Simulation summary

When LiNbO3 (R3c) is measured, the volume is 10.62 Å³/atom (diffraction). With r2SCAN meta-GGA, we obtain for ferroelectric lithium niobate in R3c, no. 161 a volume of 10.6 Å³ per atom.

Calculations on monoclinic Si4C3Ge in Cm, no. 8 with DFT (PBE) yield a volume of 12.6 Å³ per atom.

Calculations on hexagonal CoAg2Cu in P-6m2, no. 187 ((0001) plane strained biaxially by +1%) with PET-OMat-S (machine-learned potential) yield a volume of 14.9 Å³ per atom.

Calculations on monoclinic GeSn2N4 in Pm, no. 6 with DFT (PBEsol) yield a volume of 14.8 Å³ per atom.

Calculations on CrTiCN in P4/mmm with DFT-LDA (remark: not the ground state) yield a volume of 8.8 Å³ per atom.

Calculations on GeTi3O8 in C2 with DFT (PBE) yield a volume of 23.9 Å³ per atom.

Calculations on NbZr2Mo3N6 in P3m1 with r2SCAN meta-GGA yield a volume of 11.0 Å³ per atom.

With DFT (PBE), we obtain for orthorhombic Al3PAs2 in Imm2, no. 44 a volume of 22.7 Å³ per atom.

With SevenNet-0 (machine-learned potential), we obtain for monoclinic ordered MgGe0.5Si0.5O3 in Cc, no. 9 ((010) plane strained biaxially by -1.2%) a volume of 10.8 Å³ per atom.

With GFN1-xTB (tight binding), we obtain for monoclinic Si5C3 in Cm, no. 8 a volume of 13.7 Å³ per atom.

Calculations on RuPtNi2Si4 in Pm (+3% uniaxial strain along [100]) with PET-MAD-S 1.6 (machine-learned potential) yield a volume of 13.2 Å³ per atom.

With PET-OMAD-S (machine-learned potential), we obtain for monoclinic Cs2Se (cesium selenide) in P21/c, no. 14 a volume of 42.3 Å³ per atom.

Calculations on monoclinic ordered Mg0.375Zn0.625O in Cm, no. 8 (-1.5% uniaxial deformation along [100]) with rigid-ion Morse (force field) yield a volume of 11.7 Å³ per atom.

Calculations on BaCd2CTe in P3m1 with vdW-DF-C09 yield a volume of 25.2 Å³ per atom.

Measurements on unstrained CaAgAs (P-62m) find a volume of 21.32 Å³/atom (diffraction). With SevenNet-l3i5 (machine-learned potential), we obtain for hexagonal CaAgAs in P63/mmc, no. 194 (+3% uniaxial deformation along [11-20]) a volume of 23.1 Å³ per atom.

With MACE-MPA-0 (machine-learned potential), we obtain for hexagonal LiCu3In2 in P-6m2, no. 187 a volume of 18.7 Å³ per atom.

Calculations on RuCoAl2 in P4/mmm (at 9 GPa) with DFT (PBEsol) yield a volume of 11.8 Å³ per atom.

Experiment gives Ag (Fm-3m) a volume of 16.87 Å³/atom (diffraction). Calculations on bcc silver with DFT (PBEsol) yield a volume of 16.8 Å³ per atom.

Calculations on SnSiO4 in I-4 (+1% biaxial strain in the (110) plane) with WC yield a volume of 18.2 Å³ per atom.

Calculations on SnSi3C4 in P3m1 (+1.5% biaxial strain in the (0001) plane) with LAK yield a volume of 12.2 Å³ per atom.

Calculations on spinel Y2CdS4 in Fd-3m, no. 227 with optB88-vdW yield a volume of 25.6 Å³ per atom.

With DFT (PBEsol), we obtain for Hf4CN2 in Cmme (+1.6% biaxial strain in the (001) plane) a volume of 13.5 Å³ per atom.

Experiment gives unstrained MgLaTl (P-62m) a volume of 28.07 Å³/atom (diffraction). Calculations on hexagonal MgLaTl in P-62m, no. 189 (+0.8% uniaxial deformation along [11-20]) with DFT (PBEsol) yield a volume of 27.7 Å³ per atom.

When SiC (P63mc) is measured, the volume is 10.36 Å³/atom (6-layer polytype, diffraction). With PET-MAD-S 1.6 (machine-learned potential), we obtain for 6H-SiC in P63mc (started as P63mc (form 2)) a volume of 10.4 Å³ per atom.